Computed values

When Na4CoO4 in P-1 is calculated with r2SCAN meta-GGA, the magnetic moment is 0.0 μB per atom.
We ran r2SCAN meta-GGA on L21 AlFeNi2 and found that its largest atomic moment is 3.09 μB, its magnetisation is 0.94 T, its size of the spin polarisation at Fermi level is 63 % and its lead of parallel spins over the best other order is 16 meV per magnetic atom.
When MoRbI6 in P2_1/m, #11 is calculated with r²SCAN+rVV10, the volume is 42 Å³ per atom.
Experiment gives NbMnF6 (R-3) a volume of 15.07 Å³/atom (4 K, diffraction). We ran r²SCAN+U on NbMnF6 in Fm-3m, #225 and found that its volume is 17 Å³ per atom.